Calculated properties

HSE06, as a correction to r2SCAN+rVV10 gives the (001) surface of CaSb2F12 [P-4m2] a HSE06 ionisation potential (IP) of 12.02 eV and an electron affinity χ of the lowest-energy surface calculated with HSE06 of 4.49 eV. r2SCAN meta-GGA gives GaTi6N3 [P21/m] a volume per atom of 12.5 Å³ per atom. r2SCAN meta-GGA predicts that the (001) surface of LaTa3O9 [Pnma] has a specific surface energy of 1.02 J/m^2. r2SCAN meta-GGA gives a (1 5 0) slab of Y2Pt4Ga3 [Cmce] a work function of 3.87 eV. r2SCAN meta-GGA predicts that a (1 0 0) slab of Pd6Se [Pnma] has a specific surface energy of 1.09 J/m^2. RPBE gives the (102) surface of famatinite Cu3SbS4 [I-42m] a work function of 5.17 eV. r2SCAN+rVV10 predicts that BaGa2Te2Se2 [Cccm] has a calculated density of 5.09 g/cc, an energy relative to competing phases of 19 meV atom⁻¹ and a cohesive energy per atom of 3.76 eV/atom. B3LYP gives Ba8Sr7Bi8In8TiO48 [P1] a calculated bandgap energy of 1.16 eV. r2SCAN meta-GGA gives Nb2CuSi2 [Immm] a lowest antisite pair formation energy of 1.62 eV. r2SCAN meta-GGA predicts that RhPt4 [I4/m] has a formation energy from the elements of -0.02 eV/atom. r2SCAN+U predicts that Ba24Mn7GeO40 [I-4m2] has a largest site-resolved magnetic moment of 2.36 μB, a magnetization of 0.03 T and an E(lowest non-FM order) − E(FM) of -3 meV per magnetic atom. r2SCAN meta-GGA gives Cs2Sn2O3 [Pnma] a volume per atom of 27.8 Å³ per atom. In experiments on Cs2Sn2O3 (Pnma), the volume is 26.63 Å³/atom (diffraction). r2SCAN+rVV10 predicts that Nb3VTe8 [P-6m2] has a formation energy from the elements of -0.51 eV/atom. r2SCAN+U predicts that Sr7Cu16MnO24 [C2] has a calculated bandgap energy of 1.50 eV. r2SCAN meta-GGA predicts that Ca2AgGe2 [C2/m] has a volume per atom of 22.9 Å³ per atom. r2SCAN meta-GGA gives InTe3 [P1] a calculated density of 5.23 g/cc, an energy relative to competing phases of 33 meV atom⁻¹ and a cohesive energy per atom of 2.55 eV/atom. r2SCAN+rVV10 gives HgZn2Se3 [Cc] a formation energy from the elements of -0.62 eV/atom. r2SCAN meta-GGA gives ordered Zr1.5Ti0.5Cu [P4mm] a formation energy from the elements of -0.11 eV/atom. r2SCAN+rVV10 predicts that MnNb2Te6 [C2/m] has a Wulff shape elongation of 1.02, an ECS flatness of 2.36, a Wulff area fraction of the main facet family of 47 %, an average surface energy of the equilibrium crystal shape of 0.41 J/m^2, an E_f of a 5 nm nanoparticle of -0.378 eV/atom and a Wulff crystal sphericity of 0.81. r2SCAN+rVV10 gives a (10-14) slab of La4Mg3Sn [R-3m] a specific surface energy of 1.06 J/m^2. r2SCAN meta-GGA gives the (2-1-12) surface of CaNi2F6 [P-31m] a specific surface energy of 0.71 J/m^2. r2SCAN+U gives Ni2Te3O8 [C2/c] a largest site-resolved magnetic moment of 1.70 μB, a magnetization of 0.00 T and an E(lowest non-FM order) − E(FM) of -8 meV per magnetic atom. DD-r2SCANH predicts that MgAlSiN3 [Cc] has a calculated bandgap energy of 6.20 eV. HSEsol predicts that SrMg8Cd7Te4Se12 [P1] has a formation energy from the elements of -1.05 eV/atom. r2SCAN+rVV10, with faces that a learned potential relaxed and DFT didn't gives Mg3WN4 [Pmn21] an E_form of a 5 nm particle from MLFF-relaxed slabs not re-relaxed in DFT of -0.935 eV/atom. a fit to the RPA's screening (on r2SCAN's bands) predicts that AgZn2AlS4 [I-42m] has an inverse screening radius of 1.27 Å⁻¹. r2SCAN meta-GGA predicts that a (3 1 2) slab of Hf2Ge [I4/mcm] has a specific surface energy of 2.14 J/m^2. derived from HSE06, and from the study of doping limits (r2SCAN, against HSE06's band edges) predicts that Sr5Ge2N6 [C2/c] has a doping-limit window width of 1.95 eV. r2SCAN+rVV10 gives the (10-10) surface of La3AgSnS7 [P63] (remark: about 0.7 eV less on a face of like energy) an electron affinity χ from a semilocal functional of 3.61 eV and an ionization energy (IE) calculated with a semilocal XC functional of 5.99 eV. r2SCAN+rVV10 predicts that Rb2LiScCl6 [Fm-3m] has a calculated bandgap energy of 4.22 eV. r2SCANh predicts that LaY7Ta24N48 [Cm] has a net magnetization of 0.00 μB per atom. r2SCAN meta-GGA gives a (1 1 0) slab of Zr2Se [Pnnm] a specific surface energy of 1.38 J/m^2.